{"formula": "SnC (tin monocarbide)", "sg": "P63/mmc", "xc": "MACE-MPA-0 (machine-learned potential)", "remark": "doubtful: it relaxed to a cell whose proportions differ from the given one's by over 8%", "single-crystal elastic constant C44 [GPa]": 61.71}
{"formula": "FeCo4", "sg": "I4/mmm", "case": "-2% uniaxial strain along [100]", "xc": "DFT-PBEsol", "density of states N(E) averaged over approximately EF ± 0.2 eV [states/eV per atom]": 0.967, "spin polarisation of the electronic states near the Fermi level [%]": -57.63, "maximum spin magnetic moment on a single atom [μ_B]": 2.401, "energy difference ΔE with respect to the unstrained lattice [meV per atom]": 4.589, "uniaxial stress (tension positive) [GPa]": -7.107}
{"formula": "WS3 (tungsten(VI) sulfide)", "sg": "Pm-3m", "case": "+1.5% biaxial strain in the (001) plane", "xc": "SevenNet-0 (machine-learned potential)", "energy difference ΔE with respect to the unstrained lattice [meV per atom]": 8.064, "mean in-plane stress σ∥ (positive = tensile) [GPa]": 3.237}
{"formula": "WPt3", "sg": "I4/mmm", "xc": "PET-OMat-S (machine-learned potential)", "average volume per atom [Å^3/atom]": 15.5}
{"formula": "Tb3FeAlS7", "sg": "P63", "xc": "DFT-PBE", "unit-cell parameter a [Å]": 9.631, "c-axis lattice parameter [Å]": 6.140}
{"formula": "ordered Sc0.5Ga0.5N", "sg": "R-3m", "xc": "DFT-r2SCAN", "calculated band-gap energy [eV]": 1.86}
{"formula": "Li2TaNbO6", "sg": "R-3", "case": "+2% uniaxial strain along [1-100]", "xc": "DFT-PBEsol", "remark": "doubtful", "electron band mass [m0]": 0.60}
{"formula": "InGaZnO4 (indium gallium zinc oxide)", "sg": "R3m", "case": "+2% biaxial strain in the (0001) plane", "xc": "PET-OMAD-S (machine-learned potential)", "energy difference ΔE with respect to the unstrained lattice [meV per atom]": 7.114, "mean in-plane stress σ∥ (positive = tensile) [GPa]": 4.741}
{"formula": "KEuPd5Cu5", "sg": "Cmm2", "xc": "DFT-PBEsol", "remark": "doubtful", "density of states N(E) averaged over approximately EF ± 0.4 eV [states/eV per atom]": 0.741, "spin polarisation of the electronic states near the Fermi level [%]": 55.24}
{"formula": "wurtzite InSb", "sg": "P63mc", "case": "-0.5% biaxial strain in the (0001) plane", "xc": "DFT (LDA)", "energy difference ΔE with respect to the unstrained lattice [meV per atom]": 0.520, "mean in-plane stress σ∥ (positive = tensile) [GPa]": -0.500}
{"formula": "β-dimolybdenum nitride", "xc": "SevenNet-l3i5 (machine-learned potential)", "formation energy [eV/atom]": -0.30, "expt.": "formation enthalpy = -0.2405 eV/atom (powder, 298 K, combustion calorimetry)"}
{"formula": "WMoS2Se2", "sg": "P-6m2", "case": "+0.5% uniaxial strain along [1-100]", "xc": "GFN1-xTB (tight binding)", "remark": "doubtful: it relaxed to a cell whose proportions differ from the given one's by over 8%", "electron band mass [m0]": 0.82}
{"formula": "Cs2NaYCl6 (dicesium sodium yttrium hexachloride)", "sg": "Fm-3m", "xc": "DFT-r2SCAN", "calculated Eg^dir [eV]": 5.644}
{"formula": "FeVO4", "sg": "Cmmm", "xc": "DFT-PBEsol", "remark": "doubtful", "maximum spin magnetic moment on a single atom [μ_B]": 1.409, "expt.": "FeVO4 (P-1): ordered moment = 4.51 μB (for Fe, the largest of three sites, along the ellipse's major axis, at 2 K, by neutron diffraction)"}
{"formula": "K2Au4CdS4", "sg": "Ibam", "case": "+1% biaxial strain in the (010) plane", "xc": "DFT-PBE", "remark": "doubtful", "electron band mass [m0]": 0.50}
{"formula": "ordered Ga0.5Al0.5Sb", "sg": "Cm", "case": "Cm order with 56% unlike pairs", "xc": "DFT-r2SCAN", "unit-cell parameter a [Å]": 14.44, "cell length b [Å]": 4.361, "c-axis lattice parameter [Å]": 12.31, "mass per unit volume [g cm⁻³]": 4.834, "average distance from each atom to its closest neighbor [Å]": 2.663, "cell angle beta (conventional cell) [deg]": 115.2}
{"formula": "spinel cadmium thiochromite", "xc": "DFT-PBEsol", "net spin moment [μB per atom]": 0.86, "expt.": "net moment = 0.857 μB/atom (at 2 K, by SQUID magnetometry, on a single crystal)"}
{"formula": "Zn4SnSiO8", "sg": "I-4", "xc": "rigid-ion Morse (force field)", "softest optical mode frequency at q = 0 (negative if unstable) [1/cm]": 95.31}
{"formula": "cubic PbVO3", "sg": "Pm-3m", "case": "spins alternating (110) planes", "xc": "DFT-PBE", "average volume per atom [Å^3/atom]": 11.9, "expt.": "PbVO3 (P4mm): volume = 13.49 Å³/atom (293 K, diffraction)"}
{"formula": "Mg3Cd3SeTe5", "sg": "P3m1", "xc": "PBE0@PBE", "calculated Eg^dir [eV]": 2.120}
{"formula": "Au", "sg": "Fm-3m", "xc": "DFT-PBE", "incompressibility [GPa]": 138, "expt.": "bulk modulus = 166 GPa (298 K)"}
{"formula": "K3Re2OBr10", "sg": "I4/mmm", "xc": "DFT-PBEsol", "unit-cell parameter a [Å]": 7.379, "c-axis lattice parameter [Å]": 17.68, "mass per unit volume [g cm⁻³]": 4.502, "average distance from each atom to its closest neighbor [Å]": 2.567}
{"formula": "ordered Sn0.5Ge0.5S0.25Se0.75", "sg": "Pm", "case": "+5.4% shear strain between [010] and [001]", "xc": "DFT (LDA)", "remark": "doubtful", "electron band mass [m0]": 0.22}
{"formula": "AuIn2Sb2", "sg": "P-1", "case": "-1.5% biaxial strain in the (001) plane", "xc": "WC", "calculated band-gap energy [eV]": 0.00}
{"formula": "HfSiO4 (hafnium(IV) silicate)", "sg": "I41md", "xc": "HSE06@PBE", "calculated band-gap energy [eV]": 5.05, "expt.": "HfSiO4 (amorphous): band gap = 6.0 eV"}
{"formula": "ordered W0.5Mo0.5Te2", "case": "2D sheet", "xc": "MACE-MPA-0 (machine-learned potential)", "softest optical mode frequency at q = 0 (negative if unstable) [1/cm]": 67.49}
{"formula": "YLuF6", "sg": "P2/m", "xc": "optB88-vdW", "average volume per atom [Å^3/atom]": 14.1}
{"formula": "15R-carborundum", "sg": "R3m", "case": "+1% biaxial strain in the (0001) plane, other dimensions held", "xc": "AM05", "direction-averaged hole mass mh (harmonic mean) [m0]": 0.612, "expt.": "unstrained SiC (α, P63mc): hole mass = 1 m_e (weighted average)"}
{"formula": "Mo2NiAl", "sg": "Fm-3m", "case": "at 6 GPa", "xc": "DFT-PBEsol", "softest optical mode frequency at q = 0 (negative if unstable) [1/cm]": 110.4}
{"formula": "AuPdZn2", "sg": "Fm-3m", "xc": "PW91", "calculated band-gap energy [eV]": 0.00}
{"formula": "Ba3ZrHf2O9", "sg": "P4/mmm", "case": "+3% uniaxial strain along [001], other dimensions held", "xc": "revPBE", "calculated Eg^dir [eV]": 3.580}
{"formula": "SnSSe", "sg": "Cc", "case": "+0.8% uniaxial strain along [010]", "xc": "DFT-r2SCAN", "remark": "doubtful", "direction-averaged hole mass mh (harmonic mean) [m0]": 0.625}